At the r²SCAN level, Y4Ag3Zn in Pmm2 shows a magnetisation of 0.012 T and a spin polarisation at Fermi level of 3 %. According to r²SCAN+rVV10, PbOsF7 in P-1 has an energy above hull of 0.0 meV/atom, a cohesive energy of 4.26 eV/atom, a density of 7.35 g/cm³ and a formation energy with spin-orbit coupling of -2.226 eV/atom. At the r²SCAN level, ZnPdRh2O6 in Cmmm shows a states at the Fermi level per eV per atom of its element (Zn 3d) of 0.027, a states at the Fermi level per eV per atom of its element (Pd 4d) of 0.50, a states at the Fermi level per eV per atom of its element (Rh 4d) of 1.20 and a states at the Fermi level per eV per atom of its element (O 2p) of 0.32. At the r²SCAN shifted to the HSE06 gap level, K2ZnP2O7 in P4_2/mnm shows a refractive index at long wavelengths of 1.55, an electronic permittivity of 2.41, a refractive index at 589 nm of 1.56, a birefringence at long wavelengths of 0.009, a birefringence at 589 nm of 0.009 and a Abbe number of 79. According to r²SCAN, VWSi4 in C2/m has a mean Bader basin volume (V) of 9.6 Å³, a mean Bader basin volume (W) of 15.2 Å³ and a mean Bader basin volume (Si) of 13.3 Å³. According to r²SCAN, Ta3GeB2 in P63/mmc has a resistivity times mean free path along worst axis of 17.0 ×10⁻¹⁶ Ω m². According to r²SCAN, La2AgGa7 in P4mm has a mean Bader basin volume (La) of 23.4 Å³, a mean Bader basin volume (Ag) of 22.2 Å³ and a mean Bader basin volume (Ga) of 19.5 Å³. According to r²SCAN, TaNb12Pd3 in Pmmm has a mean Bader charge (Ta) of -0.51 e, a mean Bader charge (Nb) of 0.44 e and a mean Bader charge (Pd) of -1.60 e. According to r²SCAN+rVV10, Rb2RhCl6 in Fm-3m has a field gradient Vzz (Rb) of 0.00 ×10²¹ V/m², a field gradient Vzz (Rh) of 0.00 ×10²¹ V/m², a field gradient Vzz (Cl) of 19.9 ×10²¹ V/m², a field gradient's asymmetry (Cl) of 0.00, a quadrupole coupling size (Cl) of 39.4 MHz and a highest NQR line (Cl) of 19.7 MHz. According to r²SCAN, MnTi4S8 in C2/m has a plasma frequency of 1.94 eV, a rms Fermi velocity of 2.82 ×10⁵ m/s, a resistivity times mean free path of 38.9 ×10⁻¹⁶ Ω m², a lowest plasma frequency of 1.09 eV, a highest plasma frequency of 2.38 eV and a resistivity times mean free path along best axis of 26.9 ×10⁻¹⁶ Ω m². At the r²SCAN level, NiMn5S8 in F-43m shows a formation energy of -0.88 eV/atom. According to r²SCAN+U, Sr6Ca2Mn5Fe3O24 in P2 has a mean Bader basin volume (Sr) of 14.6 Å³, a mean Bader basin volume (Ca) of 11.6 Å³, a mean Bader basin volume (Mn) of 6.6 Å³, a mean Bader basin volume (Fe) of 6.6 Å³ and a mean Bader basin volume (O) of 11.5 Å³. According to r²SCAN, LaRhCuGaSn in P4/nmm has an electrons per atom (filled shells, Cu 3d) of 9.7, a band centre from the Fermi level (filled shells, Cu 3d) of -3.27 eV, an electrons per atom (filled shells, Ga 4s) of 1.3, a band centre from the Fermi level (filled shells, Ga 4s) of -6.55 eV, an electrons per atom (filled shells, Ga 4p) of 2.4 and a band centre from the Fermi level (filled shells, Ga 4p) of -2.44 eV. According to r²SCAN, Ba2CaOsN4 in Pmmn has an electron mass (along b) of 1.7 m_e, an electron mass (along a) of 4.0 m_e and an electron mass (along c) of 4.9 m_e. According to r²SCAN, Ra2EuTeO6 in Fm-3m has a wavelength (dip in reflectance) of 400 nm and a reflectance (dip in reflectance) of 10 %. At the r²SCAN level, CaAg5In2 in Immm shows a states at the Fermi level of 0.40 per eV per atom. According to r²SCAN, Ca2(AsO4)Cl in Pbcm has a volume of 15.4 Å³/atom. When Ca2(AsO4)Cl (Pbcm) is measured, the volume is 15.52 Å³/atom (diffraction). At the r²SCAN level, Yb2IrGe2 in C2/m shows an elastic constant (C44) of 49.7 GPa, an elastic constant (C55) of 51.1 GPa, an elastic constant (C66) of 42.4 GPa, an elastic constant (C15) of -4.4 GPa, an elastic constant (C25) of 5.9 GPa and an elastic constant (C35) of 8.3 GPa. At the r²SCAN level, La2PdSi2 in C2/m shows a shear modulus of 34.6 GPa, a Young's modulus of 89.7 GPa, a Poisson ratio of 0.30, a density of 6.12 g/cm³, a hydrostatic bulk modulus of 71.1 GPa and a universal anisotropy index of 0.55. At the r²SCAN level, Ra2ScNbO6 in Fm-3m shows a field gradient Vzz (Ra) of 0.00 ×10²¹ V/m², a field gradient Vzz (Sc) of 0.00 ×10²¹ V/m², a field gradient Vzz (Nb) of 0.00 ×10²¹ V/m², a field gradient Vzz (O) of 1.06 ×10²¹ V/m², a field gradient's asymmetry (O) of 0.00 and a quadrupole coupling size (O) of 0.654 MHz. According to r²SCAN, NaCdVO4 in Cmcm has an electrons per atom (filled shells, Cd 4d) of 9.9, a band centre from the valence band top (filled shells, Cd 4d) of -6.18 eV, an electrons per atom (filled shells, V 3d) of 3.0, a band centre from the valence band top (filled shells, V 3d) of -3.07 eV, an electrons per atom (filled shells, O 2p) of 5.0 and a band centre from the valence band top (filled shells, O 2p) of -2.11 eV. According to r²SCAN shifted to the HSE06 gap, zavaritskite (BiOF) has a refractive index at long wavelengths of 2.12, an electronic permittivity of 4.50, a refractive index at 589 nm of 2.18, a birefringence at long wavelengths of 0.085, a birefringence at 589 nm of 0.096 and a Abbe number of 27. When it is measured, the refractive index is 2.213 (zavaritskite, at 589 nm). At the r²SCAN+rVV10 level, α-BiBr shows a calculated band gap of 0.74 eV. Measurements on it find a band gap of 0.22 eV (infrared absorption at room temperature). According to r²SCAN+rVV10, CsCeSiSe4 in P2_12_12_1 has an energy above hull of 0.0 meV/atom, a cohesive energy of 4.45 eV/atom and a density of 4.73 g/cm³. When CsCeSiSe4 (orthorhombic) is measured, the density is 4.727 g/cm³ (single crystal, calculated from X-ray cell).